[r²SCAN] orthorhombic CeNi₆Zn₆ (Immm): density = 8.52 g/cm³, energy above competing phases = 42 meV/atom, cohesive energy = 3.39 eV/atom, states at Fermi level = 0.56 per eV per atom
[HSE] fluorite-type SrCl2 (Fm-3m): calculated band gap = 6.6 eV [experimental value: band gap = 7.5 eV (Cl K and L2)]
[r²SCAN+rVV10] zinc-blende CdSe: density = 5.60 g/cm³, cohesive energy = 2.74 eV/atom [experimental value: density = 5.674 g/cm³ (sphalerite); CdSe (P63mc): cohesive energy = 484 kJ/mol (heats of formation)]
[r²SCAN] MnCo5 (P-62m): largest atomic moment = 3.39 μB, magnetisation = 2.16 T, size of the spin polarisation at Fermi level = 60 %, lead of parallel spins over the best other order = 34.8 meV per magnetic atom
[rev-vdW-DF2] monoclinic LiOH·H₂O (C2/m): net magnetic moment = 0.0 μB per atom
[r²SCAN] orthorhombic Sc₄SnS₂ (Cmcm): formation energy = -1.5 eV per atom
[r²SCAN] Ag2AlBO4 (I-4): density = 6.07 g/cm³, energy above competing phases = 71 meV/atom, cohesive energy = 5.22 eV/atom
[HSE] SrLaZnRuO6 (Pc): volume = 12 Å³ per atom
[G₀W₀@r²SCAN] MgIn2O4 (Imma): calculated excess of the least direct gap over the band gap by G0W0, before the exciton = 0.00 eV
[r²SCAN] tetragonal Fe₂Ni₉Cu (P4/mmm): volume = 11 Å³ per atom
[r²SCAN+rVV10] BeFeTe2 (P-4m2): formation energy = -0.2 eV per atom
[r²SCAN] Sc4TiNi5 (P4/mmm), (111) surface, no spin: surface energy = 1.6 J/m²